Formula  Symmetry  experiment  Theory  Remark  Volume [Å³ per atom]
monoclinic H₂MgHgO₂F₂  #6  -  DFT-LDA  -  10
triclinic HfTiCr₆C₄N₄  #2  -  DFT (PBEsol)  doubtful: it relaxed to a cell whose proportions differ from the given one's by over 8%  9
cubic Zr₂Ag₃PdSn₂  #224  -  HISS  -  19
trigonal GeI₂  #164  GeI2 (P-6m2): volume 32.94 Å³/atom (diffraction)  DFT-LDA  -  33